alpha-BaAlF5: theory against experiment

### Volume
| source | value | notes |
|---|---|---|
| HSE | 13.94 Å³/atom | calculated |
| r²SCAN | 13.41 Å³/atom | calculated |
| lab | 13.55 Å³/atom | diffraction |

### Density
| source | value | notes |
|---|---|---|
| HSE | 4.41 g/cm³ | calculated |
| r²SCAN | 4.59 g/cm³ | calculated |
| lab | 4.53 g/cm³ | α, orthorhombic, powder |